Computed values

Q: What does PBE give for KScTi2O6 (I-42m)?
A: The V/N is 11.3 Å^3/atom.

Task: estimate the PBE result for LaBiGa2O6 (P4/mmm).
Answer: formation energy per atom -1.97 eV atom⁻¹

Q: What does PBEsol+U give for VO (vanadium monoxide) (R-3m) (+0.5% strain applied along the [0001] axis)?
A: The maximum atom-resolved spin moment is 2.535 μ_B.

Task: estimate the MS2 result for SnC (tin carbide) (Fm-3m).
Answer: mean density of states in a window of roughly ±0.2 eV centred on E_F 0.384 states/eV per atom and average Fermi velocity 6.466 10⁵ m/s

Task: estimate the PBE+D3(BJ) result for Rb2S3 (rubidium trisulfide) (Cmc21).
Answer: average electron effective mass 0.61 m_e

Task: estimate the PET-MAD-S 1.6 (machine-learned potential) result for BaTiTe3 (P63/mmc) (+2% (0001) biaxial strain).
Answer: V/N 33.0 Å^3/atom

Task: estimate the PBEsol result for TlScF4 (P4/mmm) (+3% [001] uniaxial strain, lateral dimensions fixed).
Answer: theoretical energy band gap 4.35 eV

Q: What does SCAN give for a sheet of CaSn3O4 (remark: doubtful: it includes the strain energy of another functional's geometry)?
A: The formation energy per atom is -1.69 eV atom⁻¹.

Q: What does EAM (force field) give for Ti2Ta (P3m1)?
A: The minimum optical phonon frequency ω_min at the Γ point (imaginary modes negative) is 50.78 1/cm.

Q: What does r2SCAN+rVV10 give for ordered PbS0.5Se0.5 (P4/nmm) (+2.25% [100]/[001] shear strain) (remark: without LO-TO splitting)?
A: The maximum zone-center phonon frequency (no LO-TO splitting) is 186 1/cm.

Task: estimate the PBE result for SrPbRu2O6 (I-42m) (+2.4% (100) biaxial strain).
Answer: mean density of states in a window of roughly ±0.2 eV centred on E_F 0.477 states/eV per atom, spin polarization P close to the Fermi level -34.33 %, maximum atom-resolved spin moment 1.295 μ_B, strain energy per atom 10.45 meV/atom and average in-plane normal stress (+ tensile, − compressive) 5.730 GPa

Q: What does PBE give for VRuO4 (Cmmm) (+1% (001) biaxial strain)?
A: The mean density of states in a window of roughly ±0.2 eV centred on E_F is 0.598 states/eV per atom, the strain energy per atom is 2.347 meV/atom and the average in-plane normal stress (+ tensile, − compressive) is 4.135 GPa.

Q: What does LDA give for HfGeSi4N8 (R3m)?
A: The theoretical energy band gap is 1.46 eV.

As measured, unstrained SrZrN2 (R-3m) has a = 3.373, c = 17.676 Å (powder X-ray diffraction).
Task: estimate the LDA result for SrZrN2 (R-3m) (-0.8% (0001) biaxial strain).
Answer: unit cell dimension a 3.290 Å, unit-cell parameter c 17.55 Å, density 6.263 g cm⁻³, average nearest-neighbor distance ⟨d_NN⟩ 2.320 Å, min. N–1NN distance 2.232 Å and longest N bond length in the first coordination shell 2.232 Å

Task: estimate the MACE-MPA-0 (machine-learned potential) result for Y3Sc2GaN6 (P3m1) (-0.8% (11-20) biaxial strain).
Answer: V/N 12.7 Å^3/atom

Task: estimate the PBE result for KScSTe (R3m) (-1.5% uniaxial strain along [11-20]).
Answer: average transverse strain 0.367 %

Q: What does PBE give for ordered Ge0.5Si0.5O2 (Cmmm) (at 4 GPa)?
A: The longest Si bond length in the first coordination shell is 1.805 Å and the dilatation ΔV/V is -1.653 %.

Task: estimate the r2SCAN result for Ag3CuAl8 (C222).
Answer: density 5.016 g cm⁻³, average nearest-neighbor distance ⟨d_NN⟩ 2.609 Å, unit cell dimension a 5.169 Å, b 8.789 Å, unit-cell parameter c 8.788 Å and mean first-shell distance at the Al site 2.964 Å

Task: estimate the LAK result for Ta2Nb2CN3 (P4/mmm) (at 8 GPa).
Answer: V/N 11.0 Å^3/atom

When In (I4/mmm) is measured, the Young's modulus is 10.6 GPa (A6), the C11 is 45.4 GPa (body-centered tetragonal, single crystal, 298 K, adiabatic), the C12 is 39.5 GPa (single crystal, 293 K) and the C13 is 40.5 GPa (single crystal, 293 K).
Task: estimate the PBEsol result for In (indium) (I4/mmm).
Answer: mean density of states in a window of roughly ±0.2 eV centred on E_F 0.445 states/eV per atom, average Fermi velocity 15.27 10⁵ m/s, aggregate Young's modulus Y (VRH) 13.18 GPa, elastic stiffness c11 49.43 GPa, elastic stiffness c12 40.10 GPa and elastic stiffness c13 43.22 GPa

Q: What does GFN1-xTB (tight binding) give for Si3C2Ge (P3m1) (at 2 GPa)?
A: The V/N is 14.9 Å^3/atom.

Q: What does AM05 give for Sc2InN3 (Immm) (remark: doubtful)?
A: The harmonic average of the effective mass of holes over crystal directions is 0.577 m_e.

Q: What does LDA give for SrSc2PbO6 (P4/mmm) (at 2 GPa)?
A: The mean density of states in a window of roughly ±0.2 eV centred on E_F is 0.959 states/eV per atom.

Task: estimate the PBE+D3(BJ) result for AuO2 (gold dioxide) (Cmcm) (-1.5% (001) biaxial strain) (remark: doubtful).
Answer: unit cell dimension a 3.037 Å, b 10.44 Å, unit-cell parameter c 5.062 Å, average nearest-neighbor distance ⟨d_NN⟩ 2.011 Å, min. Au–1NN distance 2.008 Å and longest Au bond length in the first coordination shell 2.017 Å

Task: estimate the LDA result for ZnSiN2 (zinc silicon nitride) (P3m1) (at 3 GPa).
Answer: V/N 10.0 Å^3/atom

Q: What does LDA give for PdNiSi (F-43m)?
A: The mean density of states in a window of roughly ±0.2 eV centred on E_F is 0.561 states/eV per atom and the average Fermi velocity is 7.154 10⁵ m/s.

Q: What does SevenNet-0+D3(BJ) (machine-learned potential) give for CuPt-ordered GaP0.5As0.5?
A: The minimum optical phonon frequency ω_min at the Γ point (imaginary modes negative) is 73.65 1/cm.

Measurements on unstrained Zn2SiO4 (willemite, R-3) find a band gap of 5.4 eV.
Task: estimate the PBEsol result for Zn2SiO4 (I-42d) (-2% biaxial strain in the (001) plane).
Answer: theoretical smallest direct gap 2.920 eV

Q: What does MACE-MPA-0 (machine-learned potential) give for Pd6SiGe2 (P3)?
A: The V/N is 15.2 Å^3/atom.

Q: What does rev-vdW-DF2 give for Ge2SbGaTe5 (P3m1) (-1.2% uniaxial strain along [0001])?
A: The mean density of states in a window of roughly ±0.2 eV centred on E_F is 0.279 states/eV per atom, the strain energy per atom is 0.390 meV/atom and the uniaxial tensile stress (negative in compression) is -0.394 GPa.

Task: estimate the RPBE result for AlBN2 (P3m1).
Answer: V/N 8.4 Å^3/atom

Q: What does PBEsol give for GeSc2Se2Te2 (Imm2) (+0.5% strain applied along the [010] axis)?
A: The strain energy per atom is 0.221 meV/atom and the uniaxial tensile stress (negative in compression) is 0.729 GPa.